First-principles data

Compound & Space group & System & Theory & Remark & Result & expt. \\
\hline
NbCoNiSi$_2$ & F222, No. 22 & - & AM05 & - & net moment 0.03 μB per atom & - \\
Rb$_2$Ca$_2$SbBi & P4mm, No. 99 & +1.5% uniaxial strain along [100] & DFT-PBEsol & - & energy relative to the unstrained cell 0.881 meV/atom; uniaxial stress, positive in tension 0.464 GPa & - \\
CaMn$_3$O$_6$ & R3, No. 146 & - & PBEsol+DMFT & - & largest lasting moment of a d shell in the paramagnet 4.788 μB; largest instantaneous moment of a d shell 4.809 μB & - \\
Al3NP2 & P-4m2 & - & DFT (LDA) & - & calculated band gap 0.34 eV & - \\
Hf$_2$VTiN$_4$ & Pmm2, No. 25 & - & SevenNet-0 (machine-learned potential) & - & bulk modulus 271 GPa & - \\
Pt$_4$S$_3$Se$_5$ & P3m1, No. 156 & +2% biaxial strain in the (0001) plane & rVV10 & - & volume 20.8 Å³ per atom & - \\
Zr$_6$PdIn & Pm$\bar{3}$, No. 200 & - & DFT-r2SCAN & - & volume 21.4 Å³ per atom & - \\
CrCu$_3$ & Pm$\bar{3}$m, No. 221 & - & optB88-vdW+SOC & not the ground state & density of states within about 0.2 eV of the Fermi level 0.588 states/eV per atom; largest spin moment on one atom 3.409 μB; largest orbital moment on one atom, in size 0.016 μB & - \\
Ti$_2$GeO & R$\bar{3}$m, No. 166 & - & SevenNet-0 (machine-learned potential) & - & lowest optical phonon at the zone centre (negative if imaginary) 104.0 cm⁻¹ & - \\
CuBiTiS$_4$ & Imma, No. 74 & on the lattice of CuBiHfS4 & PET-OMat-S (machine-learned potential) & without LO-TO splitting & top optical phonon 300 cm⁻¹ & - \\
Hf$_3$Al$_2$B$_4$ & R32, No. 155 & -0.8% uniaxial strain along [1-100] & DFT (LDA) & - & density of states within about 0.2 eV of the Fermi level 0.126 states/eV per atom; energy relative to the unstrained cell 0.727 meV/atom; uniaxial stress, positive in tension -2.437 GPa & - \\
BaSn2O3 & C2/c & +1.5% shear strain between [001] and [010] & DFT-HSE06 & - & calculated smallest direct gap 2.242 eV & - \\
CsCuCdS$_2$ & Cmme, No. 67 & - & LDA+U & - & calculated band gap 2.38 eV & - \\
ZnCd$_2$O$_3$ & Cmc2$_1$, No. 36 & - & DFT-r2SCAN & - & hole mass (harmonic mean over directions) 0.239 m_e; highest zone-centre vibration of the computed cell 529.0 cm⁻¹; energy of mixing from ZnO and CdO in the P63mc structure -0.369 meV/atom & - \\
GaAl3N4 & R3m & +2% biaxial strain in the (0001) plane & evGW@r2SCAN & - & calculated smallest direct gap 4.994 eV & GaAl3N4 (alloy, P63mc): band gap = 5.2 eV (film, doped, 295 K, photoluminescence) \\
PdZnIn$_4$ & P4/mmm, No. 123 & - & rSCAN & - & density of states within about 0.2 eV of the Fermi level 0.355 states/eV per atom & - \\
HfPd$_4$Au & F$\bar{4}$3m, No. 216 & - & vdW-DF-C09 & - & density of states within about 0.2 eV of the Fermi level 0.413 states/eV per atom & - \\
KBa$_2$AgBr$_6$ & R3, No. 146 & - & DFT-r2SCAN & - & energy of formation -2.05 eV per atom & - \\
In2Al2P3As & R3m & - & mBEEF & - & calculated band gap 1.47 eV & - \\
ZrTiV$_2$Si$_2$ & P4mm, No. 99 & - & r2SCAN-L & - & density of states within about 0.2 eV of the Fermi level 0.515 states/eV per atom & - \\
full-Heusler Sr$_2$AuBi & - & - & DFT-PBEsol & without LO-TO splitting & top optical phonon 118 cm⁻¹ & - \\
Cs$_2$Na$_2$Mg$_4$As$_3$P & I4mm, No. 107 & - & GLLB-SC & - & calculated band gap 2.71 eV & - \\
Ag$_2$PbSnS$_2$Se$_2$ & C2, No. 5 & - & SevenNet-0 (machine-learned potential) & - & shear modulus (Hill average) 8.19 GPa; Young's modulus (Hill average) 21.60 GPa; highest zone-centre vibration of the computed cell 281.6 cm⁻¹; Poisson's ratio (Hill average) 0.319; longitudinal speed of sound in a polycrystal 2.292 km/s; transverse speed of sound in a polycrystal 1.182 km/s & - \\
InGeCrF$_6$ & P3, No. 143 & -1.5% uniaxial strain along [11-20] & DFT-HSE06 & - & largest spin moment on one atom 2.576 μB & - \\